Calculated properties

Rb$_{2}$CuCr$_{4}$O$_{14}$·2H$_{2}$O in P-1 was studied in r2SCAN+U, where its volume equals 14 Å³ per atom. When Rb2CuCr4O14·2H2O (P-1) is measured, the volume is 14.11 Å³/atom (diffraction). Cm$_{4}$Se$_{7}$S in P1 was studied in r2SCAN, where its volume equals 24 Å³ per atom. Within r2SCAN, Nb$_{2}$RhAl$_{3}$ in P6$_{3}$/mmc is found to have a volume of 15 Å³ per atom. Within r2SCAN, Ta$_{2}$BAs in P6$_{3}$/mmc is found to have a volume of 15 Å³ per atom. Within r2SCAN, Rb$_{5}$Pu$_{3}$O$_{12}$ in P-62m is found to have a volume of 19 Å³ per atom. Within r2SCAN+rVV10, In$_{4}$BrCl$_{3}$ in Pmn2$_{1}$ is found to have a volume of 30 Å³ per atom. Within r2SCAN, CsNaSiF$_{6}$ in P312 is found to have a volume of 18 Å³ per atom. Within r2SCAN, AgAl$_{3}$ in R-3m is found to have a volume of 16 Å³ per atom.